* K2CdCl4 (C2/m), (100) facet, film thickness 17.2 Å: r2SCAN electron affinity (EA) 2.02 eV
* NaAlSe2 (I-42d): B1WC calculated energy band gap 3.63 eV
* CaTi2O4-type MgAl2O4, substitutional Ru impurity at the Al site, substitution level 1/12: Hartree-Fock total magnetic moment per cell 1 μ_B, maximum local spin moment 0.788 μ_B
* SrZrO3 (C2/c): PBEsol calculated energy band gap 4.06 eV
* Rb2MgCdF6 (Fm-3m), (110) facet, film thickness 11.9 Å: r²SCAN+D3(BJ)-ATM calculated energy band gap 3.44 eV
* GeSiC (I4_1md), (100) facet, film thickness 10.0 Å: LDA DOS within ~0.2 eV of EF 0.258 states/eV per atom
* Mg4MnSTe4 (I-4), (100) facet, film thickness 4.9 Å: PBEsol+DMFT maximum PM-phase persistent d-shell moment 4.788 μ_B, largest instantaneous d-shell moment m_inst 4.811 μ_B
* SrNiH6 (R-3m), (11-20) facet, film thickness 9.3 Å: PBEsol electron affinity (EA) 3.63 eV
* AlAsO4 (Cmmm), (100) facet, film thickness 15.0 Å: vdW-DF-cx workfunction 7.72 eV
* Pd4CuAl3 (P4/mmm), neutral Pd vacancy (8-fold site), 32-atom cell, from the pure elements: AM05 (remark: doubtful: it includes the strain energy of another functional's geometry) defect formation enthalpy ΔHf 1.97 eV
* Ta3NbS8 (Immm): PET-OMAD-S (machine-learned potential) volume 19.5 Å3/atom
* Zr2Ag3PdSn2 (Pn-3m): PBEsol (remark: doubtful: the cell and its end members may not have kept one structure) mixing energy relative to ZrPd2Sn and ZrAg2Sn in the Fm-3m structure -5.222 meV/atom
* tetragonal BaTiO3 (P4mm): LC-ωPBE calculated largest energy gap near the Fermi level 8.616 eV, calculated occupied-unoccupied gap 8.616 eV; vs measured: band gap = 3.4 eV (bulk)
* Ta2MoZn (P4/mmm), neutral Ta antisite on the Zn site, 32-atom supercell, referenced to the pure elements: r2SCAN defect formation enthalpy ΔHf 0.43 eV
* VSnS2Se2 (P2/m): MS0 DOS within ~0.2 eV of EF 0.578 states/eV per atom, spin polarization P close to the Fermi level 57.99 %, maximum local spin moment 1.419 μ_B
* BeZn2Te2Se (Cm): PBEsol one-third of the trace of the high-frequency dielectric tensor 8.074, long-wavelength index of refraction (isotropic average) 2.841
* PtRh3Ni2Al6 (I4mm): r2SCAN shear sound speed (polycrystalline) 3.241 km s⁻¹, Debye temperature derived from elastic moduli 459.6 K
* Ta2Se (P4/nmm): MS-PBEl DOS within ~0.4 eV of EF 0.572 states/eV per atom
* Ti3V2N4 (C2/m), (110) facet, film thickness 11.1 Å: r2SCAN DOS within ~0.2 eV of EF 0.415 states/eV per atom
* CuI2Cl (P2_1/m): r2SCAN electron effective mass m* 1.83 m_e
* YAgHfS4 (Imma), neutral Ag-on-Y antisite, 28-atom cell, from the pure elements: r2SCAN defect formation enthalpy ΔHf 7.15 eV
* fluorite-type PtSn2, substitutional Pb impurity at the Sn site, substitution level 1/16: r2SCAN DOS within ~0.4 eV of EF 0.331 states/eV per atom
* WMo2Ge6 (Immm), (010) facet, film thickness 16.4 Å: r2SCAN DOS within ~0.2 eV of EF 0.416 states/eV per atom
* BaCaZn2Ga2 (P-3m1), substitutional Tl impurity at the Ga site, substitution level 1/8: PBEsol substitution energy E_sub 0.24 eV
* ScPd4As2 (P4_2/mnm), substitutional Si impurity at the As site, substitution level 1/8: r2SCAN substitution energy E_sub -0.57 eV
* CdIn2GeN4 (I-42m): HSE06 calculated largest energy gap near the Fermi level 1.168 eV, calculated occupied-unoccupied gap 1.168 eV
* TaPd2 (Immm), (100) facet, film thickness 4.3 Å: r2SCAN mean distance to the closest neighbouring atom 2.680 angstrom, z_max − z_min of the slab's atomic positions 2.788 angstrom, closest atom–atom distance 2.519 angstrom
* chalcopyrite ZnSiP2 (I-42d): evGW0@r²SCAN calculated largest energy gap near the Fermi level 1.810 eV, calculated occupied-unoccupied gap 1.810 eV; vs measured: band gap = 2.07 eV (chalcopyrite, pseudodirect)
* Sr2HfSnO6 (P2_1/c), substitutional Nb impurity at the Hf site, substitution level 1/4: r²SCAN-L total magnetic moment per cell 1 μ_B, maximum local spin moment 0.739 μ_B
* Y3NiIn5 (P-62m): PET-OMat-S (machine-learned potential) Hill shear modulus 36.46 GPa, E_Hill 91.84 GPa, elastic tensor component C11 103.1 GPa, elastic tensor component C12 43.06 GPa, elastic tensor component C13 46.49 GPa, elastic tensor component C33 95.15 GPa
* Hf3Ti2S4Se6, sheet: TASK electron affinity (EA) 5.26 eV
* cubic CsCdCl3 (Pm-3m), neutral Cd-site vacancy, cell size N_atoms = 40: r²SCANh (remark: doubtful: the k-mesh, or the interpolation on it, may be too coarse) calculated largest energy gap near the Fermi level 3.331 eV, total magnetic moment per cell 2 μ_B, maximum local spin moment 0.158 μ_B; vs measured: undoped CsCdCl3 (P63/mmc): optical gap = 4.75 eV (optical absorption)